Computed values

Task: estimate the MACE-MPA-0 (machine-learned potential) result for Al7Ru (P2/m).
Answer: B0 104 GPa

Task: estimate the PET-OMat-S (machine-learned potential) result for Zn4CoMn (P4/mmm) (under uniaxial strain of -1% in the [100] direction).
Answer: elastic strain energy 0.305 meV atom⁻¹ and σ (uniaxial, tension positive) -0.766 GPa

Q: What does r2SCAN meta-GGA give for GaAl2Sb3 (I-4m2) (at 1 GPa)?
A: The cell volume per atom is 28.8 Å3/atom.

Task: estimate the optB88-vdW result for ordered PbSe0.75S0.25 (Cm).
Answer: me* 0.26 m_e

Q: What does PET-OMAD-S (machine-learned potential) give for ZnBAlS4 (I-4) (remark: without LO-TO splitting)?
A: The highest-frequency Γ mode without LO–TO splitting is 658 cm^-1.

Task: estimate the r2SCAN meta-GGA result for CoTa4Si (I422).
Answer: lattice parameter along the a axis 6.155 Å, cell length c 4.973 Å, ρ 14.29 g/cm^3 and mean distance to the closest neighbouring atom 2.579 Å

Q: What does MS-PBEl give for Ni2Co4ScLaC2 (I4/mmm) (remark: doubtful: the cell and its end members may not have kept one structure)?
A: The enthalpy of mixing ΔH_mix from the P4/mmm end members ScCo2NiC and LaCo2NiC is 22.50 meV atom⁻¹.

Task: estimate the DFT (PBEsol) result for Al3NiCo2 (P4/mmm).
Answer: cell volume per atom 11.4 Å3/atom

Q: What does MACE-MPA-0 (machine-learned potential) give for MoCo5 (Cmmm) (on the lattice of MoPd5)?
A: The lowest zone-centre optic mode frequency (negative when imaginary) is 44.90 cm^-1.

Q: What does DFT-LDA give for ordered Ga0.5Al0.5P0.25As0.75 (Amm2)?
A: The cell volume per atom is 21.6 Å3/atom.

Task: estimate the DFT (PBEsol) result for LaSr2NaSe4 (P2/m) (biaxially strained by -1% in the (001) plane).
Answer: cell volume per atom 28.2 Å3/atom

Q: What does HSE06 hybrid DFT give for In3Cd3P3Se2S (Cm) (external pressure of 0.5 GPa)?
A: The lattice parameter along the a axis is 7.272 Å, the b is 12.60 Å, the cell length c is 7.341 Å, the ρ is 5.047 g/cm^3, the mean distance to the closest neighbouring atom is 2.557 Å and the d_min(Cd–first shell) is 2.539 Å.

Q: What does DFT (PBEsol) give for Rb2Cu2HfS4 (C222) (-1.5% uniaxial strain along [001])?
A: The elastic strain energy is 1.248 meV atom⁻¹ and the σ (uniaxial, tension positive) is -1.151 GPa.

Q: What does BEEF-vdW give for Ga2CdZr (P4/mmm) (remark: without LO-TO splitting)?
A: The highest-frequency Γ mode without LO–TO splitting is 205 cm^-1.

Task: estimate the r²SCAN+D3(BJ) result for CsGeSbI6 (P312).
Answer: computed VBM–CBM gap 2.66 eV

Task: estimate the r²SCAN0+SOC result for AsF3 (arsenic(III) fluoride) (Pna21) (external pressure of 4.5 GPa).
Answer: computed VBM–CBM gap 7.55 eV

Task: estimate the PET-OMat-S (machine-learned potential) result for wurtzite cadmium selenide (P63mc) (biaxially strained by -1.5% in the (0001) plane).
Answer: cell volume per atom 29.4 Å3/atom
In experiments on unstrained CdSe (P63mc), the volume is 28.05 Å³/atom (diffraction).

Task: estimate the r2SCAN meta-GGA result for CuAu-ordered copper aluminium diselenide (P-4m2).
Answer: B0 73 GPa
In experiments on CuAlSe2 (chalcopyrite, I-42d), the bulk modulus is 84 GPa.

Task: estimate the DFT (PBEsol) result for Zn2MgSe3 (P31m).
Answer: isotropically averaged refractive index n(λ → ∞) 2.522

Task: estimate the DFT (PBEsol) result for Sr3STe2 (I4/mmm).
Answer: low-frequency dielectric constant 15.8

Q: What does SCAN give for PtBa2Si (R3m)?
A: The computed VBM–CBM gap is 0.00 eV.

Task: estimate the DFT (PBEsol) result for InPt2Zn (Pmm2) (biaxially strained by +1% in the (010) plane) (remark: without LO-TO splitting).
Answer: highest-frequency Γ mode without LO–TO splitting 197 cm^-1

Task: estimate the HSE06 hybrid DFT result for ZnCdMnO3 (P-3m1) (remark: not the ground state).
Answer: cell volume per atom 11.2 Å3/atom

Task: estimate the HSE06 hybrid DFT result for Ge5C3 (Cm) (biaxially strained by +2% in the (001) plane).
Answer: mean density of states in a window of roughly ±0.2 eV centred on EF 0.053 states/eV per atom, elastic strain energy 6.365 meV atom⁻¹ and avg. in-plane stress (+ = tension) 3.478 GPa

Q: What does r2SCAN meta-GGA give for hafnon (hafnium orthosilicate) (+2% equibiaxial strain in (100), other strain components zero)?
A: The mean distance to the closest neighbouring atom is 1.721 Å, the d_min(Si–first shell) is 1.639 Å and the longest Si–X distance (X = first-shell neighbor) is 1.641 Å.

Task: estimate the r2SCAN meta-GGA result for Ca4TaNbAs6 (C2).
Answer: d_avg (As site to first-shell neighbours) 2.763 Å

Task: estimate the optB88-vdW result for GaY3Se2 (Immm) (biaxially strained by -2% in the (001) plane).
Answer: computed VBM–CBM gap 0.00 eV

Q: What does EAM (force field) give for MoTa2 (P4/nmm)?
A: The polycrystalline shear modulus in the Voigt-Reuss-Hill approximation is 80.61 GPa, the aggregate Young's modulus Y (VRH) is 214.6 GPa, the elastic stiffness coefficient c11 is 286.9 GPa, the elastic stiffness coefficient c12 is 169.2 GPa, the elastic stiffness coefficient c13 is 169.8 GPa and the elastic stiffness coefficient c33 is 317.9 GPa.

Task: estimate the r2SCAN meta-GGA result for Tl3Sr2BaS3Cl3 (Cm) (biaxially strained by +2% in the (001) plane) (remark: without LO-TO splitting).
Answer: highest-frequency Γ mode without LO–TO splitting 212 cm^-1

Q: What does B3LYP give for RuYNaH6 (F-43m) (biaxially strained by -2.4% in the (111) plane)?
A: The computed VBM–CBM gap is 4.40 eV.

Task: estimate the HSE06+D3(BJ) result for Pt3TeS2Se3 (Cm) (-3% uniaxial strain along [010]).
Answer: cell volume per atom 19.1 Å3/atom

Task: estimate the r2SCAN meta-GGA result for SnHfGe2O8 (P2/m).
Answer: computed VBM–CBM gap 2.14 eV